Computed values

| formula | space group | case | method | remark | result | measured |
|---|---|---|---|---|---|---|
| CuGaSeTe | I212121 | - | PET-OMat-S+D3(BJ) (machine-learned potential) | without LO-TO splitting | ω_max(Γ) 223 cm⁻¹ | - |
| Cr3S2 | I4/mmm | - | rVV10 | - | density of states within about 0.2 eV of the Fermi energy 1.248 states/eV per atom; shear modulus (VRH average) 29.10 GPa; polycrystalline Young's modulus (Hill) 77.42 GPa; elastic modulus C11 230.6 GPa; elastic modulus C12 59.85 GPa; elastic modulus C13 29.10 GPa | - |
| YLuO4 | C2/m | - | r2SCAN+D3(BJ)-ATM | doubtful: it includes the strain energy of another functional's geometry | mixing enthalpy with respect to C2/m YO2 and C2/m LuO2 2.491 meV atom⁻¹ | - |
| HfSn4S3Se7 | P3m1 | - | PET-OMat-S+D3(BJ) (machine-learned potential) | - | volume 24.5 Å^3/atom | - |
| CsRb2Ir3S6 | Cm | - | r2SCAN-L | doubtful: it includes the strain energy of another functional's geometry | formation energy from the elements -0.80 eV/atom | - |
| WAl3 | Pm-3m | on the lattice of TiAl3 | r²SCAN | - | density of states within about 0.2 eV of the Fermi energy 0.737 states/eV per atom; average vF 4.239 10⁵ m/s | - |
| Bi3S3O2 | I4/mmm | +0.8% biaxial strain in the (001) plane | r2SCAN+D3(BJ) | without LO-TO splitting | ω_max(Γ) 528 cm⁻¹ | - |
| 1T-niobium diselenide | P-3m1 | - | LDA | - | volume 20.2 Å^3/atom | NbSe2 (P-6m2): volume 22.24 Å³/atom (diffraction) |
| Zr2Pt2GeSi | R3m | - | PBEsol | - | static relative permittivity 20.5 | - |
| cesium lead iodide | I4/mcm | - | PET-OMat-S (machine-learned potential) | without LO-TO splitting | ω_max(Γ) 108 cm⁻¹ | - |
| Ga2BAlN3As | Pm | - | HSE06 | - | theoretical electronic band gap 1.05 eV | - |
| Sc3TiIr4 | P4/mmm | - | r²SCAN | - | volume 16.2 Å^3/atom | - |
| Mg3Zn3Y4Mn2 | I4/mmm | - | AM05 | doubtful: it includes the strain energy of another functional's geometry | mixing enthalpy with respect to P4/mmm Mg3Y2Mn and P4/mmm Zn3Y2Mn 33.74 meV atom⁻¹ | - |
| GeSi3 | Cc | +1.5% uniaxial strain along [100] | Tersoff (force field) | - | E(ε) − E(0) 1.475 meV atom⁻¹; σ_uniaxial (tensile > 0) 1.674 GPa | - |
| Ga4AlAs2P3 | Imm2 | - | HSE06 | - | volume 21.4 Å^3/atom | - |
| Sn5Ge4Si3 | P3m1 | - | PBEsol | - | volume 26.6 Å^3/atom | - |